Simulation summary

- CuKH2O2 (space group No. 5): PBE+D3(BJ) mean electron mass 0.87 m_e
- ZnCd2SSe2 (space group No. 119): DFT (PBE) calculated smallest direct gap 0.765 eV
- Ga4PAsSb2 (space group No. 8), (001) biaxial strain, ε = -0.8%: SevenNet-0 (machine-learned potential) energy relative to the unstrained cell 0.698 meV/atom, mean in-plane stress, positive in tension -0.553 GPa
- Al4Se3S (space group No. 156): MACE-MPA-0+D3(BJ) (machine-learned potential) volume 23.7 Å³/atom
- TaBiSr2O6 (space group No. 25), pressure: 8 GPa: DFT (PBEsol) (remark: doubtful) mean electron mass 1.34 m_e
- CuAg2Mn3 (space group No. 156): DFT (PBE) (remark: doubtful) calculated band gap 0.00 eV
- Hf3ZrO8 (space group No. 71): SevenNet-0 (machine-learned potential) (remark: without LO-TO splitting) top optical phonon 734 cm-1
- AlBNAs (space group No. 187): PBE+D3(BJ) lowest optical phonon at the zone centre (negative if imaginary) -107.4 cm⁻¹
- MoNb (space group No. 65), +0.75% shear deformation between [010] and [100]: WC calculated band gap 0.00 eV
- NiCo2Fe (space group No. 123): PET-OMat-S (machine-learned potential) energy of formation -0.03 eV/atom
- Ni4GaAl7 (space group R3m): DFT (PBEsol) volume 14.8 Å³/atom
- AlIn3 (space group No. 187): DFT (PBE) density of states within about 0.2 eV of the Fermi level 0.456 states/eV per atom, mean Fermi velocity 10.99 10⁵ m/s
- Ti2N2ClBr (space group Pmm2), +0.75% biaxial strain in the (001) plane: HSE06 hybrid DFT calculated smallest direct gap 1.500 eV
- AgY2Ge2 (space group P4/mbm), +2% biaxial strain in the (100) plane: LDA (VWN) (remark: doubtful: the average over energy may be far from the value at the Fermi level itself, and can even change the other way) density of states within about 0.2 eV of the Fermi level 0.511 states/eV per atom
- AuCu3-type Pb3La: r2SCAN meta-GGA density of states within about 0.2 eV of the Fermi level 0.643 states/eV per atom
- ZrRuNiSi2 (space group I-4m2): DFT (PBE) calculated band gap 0.00 eV
- WSSe (space group Pm): PBE+D3(BJ) shortest distance from S to its first shell of neighbours 2.402 Å, longest distance from S to its first shell of neighbours 2.418 Å
- MnCr2S4 (space group C2/m), +2.4% uniaxial strain along [010]: revTPSS largest spin moment on one atom 3.889 μB; vs experiment: unstrained MnCr2S4 (Fd-3m): ordered moment 4.7 μB (powder, for Mn, 4.2 K, neutron diffraction)
- NiPtCoRu (space group No. 47): vdW-DF-cx net moment 0.58 μB/atom
- TaTiSiGe (space group No. 47), (010) biaxial strain, ε = -3%: DFT (PBEsol) density of states within about 0.2 eV of the Fermi level 0.445 states/eV per atom
- yttrium tantalate (YTaO4) (space group No. 115): GW (G₀W₀@PBE) calculated band gap 3.65 eV; vs experiment: YTaO4 (phase not stated): optical gap 5.0 eV (luminescence excitation spectrum)
- FePtNi (space group P3m1), +3% biaxial strain in the (0001) plane: DFT (PBEsol) lattice constant a 2.720 Å, lattice constant c 6.115 Å, density 13.13 g/cm³, mean distance to the nearest neighbour 2.500 Å, shortest distance from Pt to its first shell of neighbours 2.632 Å, longest distance from Pt to its first shell of neighbours 2.720 Å
- Sn5Ge7 (space group No. 8): MACE-MPA-0 (machine-learned potential) bulk modulus 52 GPa
- B6N5P (space group No. 8), (001) plane strained biaxially by +2.4%, remaining dimensions unchanged: HSE06@PBE calculated smallest direct gap 3.172 eV